First-principles data

At the r2SCAN level, cubic Ti2MnFe(110) surface in Fm-3m, cubic (thickness t = 6.2 Å) (remark: doubtful) shows a net spin moment of 0.6 μB per atom.

At the GAM level, the V_In⁰ defect (next to 1 In and 3 Te) in monoclinic InGaSTe in Pm, monoclinic (relative to the pure elements, supercell of 32 atoms) (remark: doubtful: it includes the strain energy of another functional's geometry) shows a formation energy E_f of 1.0 eV.

According to HSE06, Ru substituting for Sc (site 2 of 3) in B-type Sc2O3 in C2/m (1 in 12) has a lattice parameter a of 13.37 Å, a length of lattice vector b of 3.179 Å, a unit-cell edge length c of 7.943 Å, an average distance from the dopant site to its 6 nearest neighbors of 2.114 Å and a lattice volume change on a per-atom basis of 0.226 %.

According to PET-OMAD-S (machine-learned potential), monoclinic La2YGa3N6 in C2, monoclinic has an incompressibility of 134 GPa.

According to HSE06, tetragonal PtPd4Cu4(110) surface in I4/mmm, tetragonal (thickness t = 11.4 Å) (remark: doubtful: it includes the strain energy of another functional's geometry) has a γ_surf of 1.4 J m⁻².

At the PBEsol level, the Ru_W⁰ defect in orthorhombic TiNbWRu in Pmmm, orthorhombic (relative to the pure elements, supercell of 32 atoms) shows a formation energy E_f of -1.0 eV.

When BN (P-6m2) is measured, the optical gap is 6.04 eV (deep-UV cryogenic micro-photoluminescence of the exciton). According to rVV10, hexagonal BN in P-6m2, hexagonal has a theoretical Eg of 4.3 eV.

According to WC, monoclinic SrMg2Bi2 in C2/m, monoclinic (remark: doubtful: it includes the strain energy of another functional's geometry) has an E_f of -0.6 eV atom⁻¹.

According to r²SCAN-L, the Sc_Zr defect in trigonal Hf3Zr3FeBi2 in P31m, trigonal (site fraction 1/9) (remark: doubtful: it includes the strain energy of another functional's geometry) has a substitution energy of -0.3 eV.

At the LDA level, monoclinic Y5Ir2(001) surface in C2/c, monoclinic (thickness t = 10.6 Å) shows a N(E) within ~0.2 eV of EF of 1.008 states/eV per atom.

According to r2SCAN, AlCo7Si8 in P1 (middle pair) has a pair association energy (negative favors association) of 0.171 eV.

At the r²SCAN+SOC level, tetragonal Ir5Pt(110) surface in P4/mmm, tetragonal (thickness t = 7.7 Å) shows a γ_surf of 2.9 J m⁻².

At the PBEsol level, monoclinic Hf2CoAu(010) surface in P21/m, monoclinic (thickness t = 8.3 Å) shows a workfunction of 4.1 eV.

At the r2SCAN level, tetragonal La2Pd2In(100) surface in P4/mbm, tetragonal (thickness t = 3.9 Å) shows a theoretical Eg of 0.0 eV.

According to AM05, the (11-20) surface of CaAlSiH in P3m1 (10.3 Å film) has a γ_surf of 1.0 J m⁻².

At the LDA level, tetragonal Zr4AuAs(101) surface in P4/mcc, tetragonal (thickness t = 8.4 Å) (remark: doubtful: it includes the strain energy of another functional's geometry) shows a γ_surf of 2.0 J m⁻².